Computed values

Formula & Space group & Theory & Remark & Result & experimental value \\
\hline
tetragonal HgBa$_2$Ca$_2$Mn$_3$O$_8$ & P4/mmm & SevenNet-0 (machine-learned potential) & - & elastic constant C44 1.77 GPa; Poisson's ratio (Hill average) 0.319 & - \\
LaYTi2O6 & P4/mmm & MACE-MPA-0 (machine-learned potential) & - & elastic constant C44 57.31 GPa & - \\
MgCdCa2O4 & P3m1 & PET-OMat-S (machine-learned potential) & - & elastic constant C44 55.85 GPa; Poisson's ratio (Hill average) 0.345; longitudinal speed of sound in a polycrystal 6.002 km/s; transverse speed of sound in a polycrystal 2.918 km/s; elastic Debye temperature 392.2 K & - \\
trigonal CrMoN$_2$ & P$\bar{3}$m1 & SevenNet-l3i5 (machine-learned potential) & - & elastic constant C44 113.0 GPa; Poisson's ratio (Hill average) 0.315; longitudinal speed of sound in a polycrystal 7.499 km/s; transverse speed of sound in a polycrystal 3.898 km/s; elastic Debye temperature 613.8 K & - \\
tetragonal PtAl$_4$ & I4/m & EAM (force field) & - & elastic constant C44 55.40 GPa & - \\
rhombohedral ordered Ga$_{0.5}$Al$_{0.5}$As$_{0.5}$Sb$_{0.5}$ & R3m & PET-MAD-S 1.6+D3(BJ) (machine-learned potential) & - & elastic constant C44 30.03 GPa & - \\
rock-salt ScSb & Fm-3m & optB88-vdW & - & elastic constant C44 26.56 GPa & - \\
fcc platinum & - & DFT-PBE & - & elastic constant C44 71.85 GPa & C44 76.5 GPa (fcc) \\
tetragonal SnZnSSe & P4/mmm & PET-OMat-S (machine-learned potential) & - & elastic constant C44 20.48 GPa; Poisson's ratio (Hill average) 0.278; longitudinal speed of sound in a polycrystal 4.082 km/s; transverse speed of sound in a polycrystal 2.263 km/s; elastic Debye temperature 267.1 K & - \\
tetragonal CoPdSi$_2$ & P4/mmm & PET-OMat-S (machine-learned potential) & - & elastic constant C44 17.75 GPa; Poisson's ratio (Hill average) 0.431; longitudinal speed of sound in a polycrystal 5.173 km/s; transverse speed of sound in a polycrystal 1.798 km/s; elastic Debye temperature 262.4 K & - \\
trigonal SnSi$_5$C$_6$ & P3m1 & SevenNet-0 (machine-learned potential) & - & elastic constant C44 93.94 GPa; Poisson's ratio (Hill average) 0.266; Vickers hardness (empirical estimate) 15.53 GPa; longitudinal speed of sound in a polycrystal 8.992 km/s; transverse speed of sound in a polycrystal 5.076 km/s; elastic Debye temperature 745.1 K & - \\
tetragonal FeCo$_2$Ni & P4mm & SevenNet-0 (machine-learned potential) & - & elastic constant C44 99.41 GPa; Poisson's ratio (Hill average) 0.326; longitudinal speed of sound in a polycrystal 5.449 km/s; transverse speed of sound in a polycrystal 2.766 km/s; elastic Debye temperature 417.4 K & - \\
HgZnSe2 & P3m1 & DFT-PBEsol & doubtful & elastic constant C44 16.69 GPa; Poisson's ratio (Hill average) 0.352; longitudinal speed of sound in a polycrystal 3.409 km/s; transverse speed of sound in a polycrystal 1.627 km/s; elastic Debye temperature 184.9 K & - \\
beta-silicon nitride & P6$_3$/m & PET-MAD-S 1.6 (machine-learned potential) & - & elastic constant C44 106.4 GPa; Poisson's ratio (Hill average) 0.279; Vickers hardness (empirical estimate) 18.52 GPa; longitudinal speed of sound in a polycrystal 11.18 km/s; transverse speed of sound in a polycrystal 6.189 km/s; elastic Debye temperature 940.7 K & C44 124 GPa (β, whiskers), Poisson's ratio 0.25 (ceramic, 298 K, hot-pressed with MgO sintering aid), Knoop hardness 1600 kgf/mm² (β), longitudinal speed of sound 10.6 km/s (β, ceramic, sintered, acicular grains in fine-grained matrix); Si3N4 (phase not stated): transverse speed of sound 6000 m/s (ceramic), Debye temperature 1248 K \\
face-centered cubic palladium & - & DFT-PBEsol & - & elastic constant C44 77.24 GPa; Poisson's ratio (Hill average) 0.379; longitudinal speed of sound in a polycrystal 4.769 km/s; transverse speed of sound in a polycrystal 2.103 km/s; elastic Debye temperature 289.7 K & C44 71.2 GPa (single crystal), Poisson's ratio 0.39 (296 K, annealed), longitudinal speed of sound 4.68 km/s (polycrystal), transverse speed of sound 1.958 km/s (298 K, quasi-isotropic), Debye temperature 274 K (bulk value) \\
AlGa4P3As2 & R3m & PET-OMat-S (machine-learned potential) & - & elastic constant C44 38.90 GPa & - \\
CdZnTe2 & P3m1 & MACE-MPA-0 (machine-learned potential) & - & elastic constant C44 12.57 GPa & - \\
Nb3Te4 & P63/m & PET-MAD-S 1.6 (machine-learned potential) & - & elastic constant C44 54.67 GPa; Poisson's ratio (Hill average) 0.263; longitudinal speed of sound in a polycrystal 3.653 km/s; transverse speed of sound in a polycrystal 2.071 km/s; elastic Debye temperature 230.0 K & - \\
tetragonal Pr$_2$AuO$_4$ & I4/mmm & SevenNet-l3i5 (machine-learned potential) & - & elastic constant C44 22.78 GPa & - \\
trigonal ordered Mg$_{0.25}$Cd$_{0.25}$Zn$_{0.5}$Te & P3m1 & SevenNet-l3i5 (machine-learned potential) & - & elastic constant C44 13.01 GPa & - \\
tetragonal K$_2$IrMoO$_6$ & P4/mmm & PET-OMat-S (machine-learned potential) & - & elastic constant C44 82.32 GPa; Poisson's ratio (Hill average) 0.253; longitudinal speed of sound in a polycrystal 6.856 km/s; transverse speed of sound in a polycrystal 3.945 km/s; elastic Debye temperature 563.2 K & - \\
tetragonal Mn$_3$Fe$_3$Ni$_4$ & P4/mmm & MEAM (force field) & - & elastic constant C44 72.35 GPa & - \\
trigonal ordered In$_{0.5}$Ga$_{0.5}$P & P3m1 & PET-OMat-S (machine-learned potential) & - & elastic constant C44 31.67 GPa; Poisson's ratio (Hill average) 0.261; Vickers hardness (empirical estimate) 5.622 GPa; longitudinal speed of sound in a polycrystal 5.155 km/s; transverse speed of sound in a polycrystal 2.933 km/s; elastic Debye temperature 338.2 K & - \\
Ga2CS & P3m1 & PET-OMat-S (machine-learned potential) & - & elastic constant C44 30.49 GPa; Poisson's ratio (Hill average) 0.233; longitudinal speed of sound in a polycrystal 5.549 km/s; transverse speed of sound in a polycrystal 3.273 km/s; elastic Debye temperature 424.1 K & - \\